Computed values

MgCoGa in I4mm
functional: PBEsol+SOC
density of states within about 0.2 eV of the Fermi level: 0.496 states/eV per atom
largest spin moment on one atom: 0.490 μB
largest orbital moment on one atom, in size: 0.027 μB

Fe2Al3 in P-3m1, fixed Fe2Ga3 cell
functional: DFT (r2SCAN)
density of states within about 0.2 eV of the Fermi level: 0.412 states/eV per atom
spin polarisation near the Fermi level: -42.86 %
largest spin moment on one atom: 2.337 μB

HgPSeS2 in C2/m
functional: rVV10
calculated band gap: 0.20 eV

NaScPb2O6 in R3
functional: DFT (PBEsol)
volume: 13.3 Å³ per atom

Ba3LaO4 in I4/mmm
functional: optB86b-vdW
density of states within about 0.2 eV of the Fermi level: 0.242 states/eV per atom

YGe3 in Cmcm
functional: hybrid DFT (HSE06)
lowest optical phonon at the zone centre (negative if imaginary): 59.87 cm⁻¹

Zr2Nb2CO3 in Cmmm, on the lattice of Zr2Nb2CN3
functional: HSEsol
calculated band gap: 0.00 eV

Ta5V in Cmmm
functional: DFT (LDA)
density of states within about 0.2 eV of the Fermi level: 1.474 states/eV per atom

GaGe2Sb in I-42d
functional: DFT (PBEsol)
remark: without LO-TO splitting
highest zone-center phonon: 269 cm⁻¹

LiFeCl4 in I-4
functional: PBEsol+U
largest spin moment on one atom: 3.886 μB

La3Au3Sb2AsH3 in R3
functional: hybrid DFT (HSE06)
calculated band gap: 0.64 eV

NaLiCdO2 in P3m1, +3% biaxial strain in the (11-20) plane, other dimensions held
functional: DFT (PBEsol)
remark: without LO-TO splitting
highest zone-center phonon: 478 cm⁻¹

NaInSe2 in P-3m1
functional: SevenNet-0 (machine-learned potential)
volume: 25.3 Å³ per atom
measured: NaInSe2 (R-3m): volume = 23.79 Å³/atom (diffraction)

KAg3SnSe4 in P-43m
functional: r2SCAN+D3(BJ)-ATM
electron effective mass: 0.27 electron masses

NbZr4TiN6 in P4mm
functional: PET-OMat-S (machine-learned potential)
remark: without LO-TO splitting
highest zone-center phonon: 598 cm⁻¹

BeZnGe2As4 in I-4
functional: PET-OMat-S (machine-learned potential)
volume: 21.9 Å³ per atom

Ba2PCl in R-3m
functional: DFT (PBEsol)
remark: without LO-TO splitting
highest zone-center phonon: 222 cm⁻¹

CaSiN2 in Cmce
functional: MACE-MPA-0 (machine-learned potential)
volume: 13.0 Å³ per atom
measured: CaSiN2 (Pbca): volume = 12.11 Å³/atom (150 K, diffraction)

Ti2C in Pbcn
functional: WC
remark: doubtful: it includes the strain energy of another functional's geometry
formation energy: -0.67 eV per atom

AlB2 (aluminum diboride) in P6/mmm
functional: DFT (PBEsol)
elastic constant C33: 402.0 GPa
elastic constant C44: 47.03 GPa
highest zone-centre vibration of the computed cell: 971.4 cm⁻¹
Poisson's ratio (Hill average): 0.229

La2MnZnN in P4/mmm
functional: LAK
magnetic moment: 0.00 μB per atom

CuAlSe2 in P-4m2, on the lattice of CuAlS2
functional: DFT (r2SCAN)
calculated band gap: 1.68 eV
measured: unstrained CuAlSe2 (I-42d): band gap = 2.67 eV (direct)

SnHfO3 in R3m, initially R3c
functional: DFT (r2SCAN)
energy relative to the R3m structure: -0.01 meV/atom

Ba2HfZrO6 in Fm-3m
functional: DFT (r2SCAN)
calculated smallest direct gap: 3.912 eV